| compound | space group | system | theory | average volume per atom [Å³/atom] | experiment |
|---|---|---|---|---|---|
| wolframite-type iron vanadate | - | - | r²SCAN+U | 9.9 | FeVO4 (Cmcm): volume 11.86 Å³/atom (diffraction) |
| cubic Ce₃AlN | Pm3̄m, #221 | - | GGA-PBEsol | 22.0 | - |
| rhombohedral NaNbWO₆ | R3, #146 | spin-paired calculation | r²SCAN | 12.8 | - |
| cubic Mg₂PtCd | Fm3̄m, #225 | - | GGA-PBE | 18.0 | - |
| tetragonal RbMgSF | I4̄m2, #119 | - | r²SCAN+rVV10 | 19.1 | - |
| Hg4SbCl5 | P1 | - | r²SCAN+rVV10 | 27.9 | - |
| α-barium pentafluoroaluminate | - | - | r²SCAN | 13.4 | volume 13.55 Å³/atom (diffraction) |
| hexagonal RhCuH₂ | P6̄m2, #187 | - | r²SCAN | 7.7 | - |